Computed values

We ran HSE on AgZn7Ni8O16 (silver zinc nickel oxide) [R-3m] and found that its calculated band gap is 0.0 eV.
We ran HSEsol on RhIn15Te8S16 [Cm] (NM calculation) and found that its calculated band gap is 1.6 eV.
We ran HSE on Th3AsN3 [R3m] and found that its calculated band gap is 1.5 eV.
When CsBiZnTe3 (cesium bismuth zinc telluride) [Cmcm] is calculated with HSE, the calculated band gap is 0.9 eV.
When Ca6HfO8 [Fm-3m] is calculated with DD-r2SCANH with spin-orbit coupling, the calculated band gap is 7.3 eV.
When FeTaTe2 [P21/c] is calculated with r2SCAN+rVV10, the calculated band gap is 0.0 eV.
We ran DD-r2SCANH with spin-orbit coupling on cubic lead titanate [Pm-3m] and found that its calculated band gap is 2.8 eV.
When AgMgInSe3 (silver magnesium indium selenide) [C222_1] is calculated with HSE, the calculated band gap is 1.7 eV.
We ran DD-r2SCANH with spin-orbit coupling on LiNbO3-type ZnSnO3 [R3c] and found that its calculated band gap is 4.2 eV. When it is measured, the band gap is 3.4 eV.
We ran G0W0 with spin-orbit coupling on PbZrO4 (lead zirconium oxide) [P2/c] and found that its calculated band gap is 3.4 eV.
We ran B3LYP on rutile-type silica and found that its calculated band gap is 7.8 eV. As measured, SiO2 (P42/mnm) has an optical gap of 8.75 eV (single crystal, 290 K, optical absorption threshold).
We ran HSE on sillenite TiBi12O20 and found that its calculated band gap is 3.5 eV. Measurements on TiBi12O20 (I23) find a band gap of 3.1 eV (optical absorption edge).
When LaTa2Ge2 (lanthanum tantalum germanide) [I4/mmm] is calculated with r2SCAN+rVV10, the calculated band gap is 0.0 eV.
When Cu3VSe4 [P-43m] is calculated with HSE, the calculated band gap is 1.7 eV.
When R-phase nitinol [P-3] is calculated with r²SCAN, the calculated band gap is 0.0 eV. Measurements on TiNi (phase not stated) find a band gap of 0 eV (metallic, no gap).
We ran DD-r2SCANH with spin-orbit coupling on cuprite cuprous oxide and found that its calculated band gap is 1.7 eV. Experimentally, it has a band gap of 2.1 eV (cuprite).
We ran HSE on orthorhombic SrSnO3 [Pnma] and found that its calculated band gap is 3.6 eV. In the lab, it shows a band gap of 3.93 eV.
We ran HSE on scandium aluminate [Pm-3m] and found that its calculated band gap is 2.9 eV.
When La(HCO2)3 [R3m] is calculated with DD-r2SCANH with spin-orbit coupling, the calculated band gap is 8.1 eV.
We ran HSE on AgIn5Se4S4 [P-42m] and found that its calculated band gap is 1.2 eV.
We ran HSE on aluminum monoxide [Pnnm] and found that its calculated band gap is 3.0 eV.
When ZnCdSi2P4 [I-4] (start: r²SCAN) is calculated with GW (G0W0@r2SCAN), the calculated band gap is 2.2 eV.
We ran DD-RSH-CAM with spin-orbit coupling on SnCdAg2Se2S2 [C2] and found that its calculated band gap is 1.3 eV.
We ran r²SCAN on Cu2HgO4 [P-1] and found that its calculated band gap is 0.3 eV.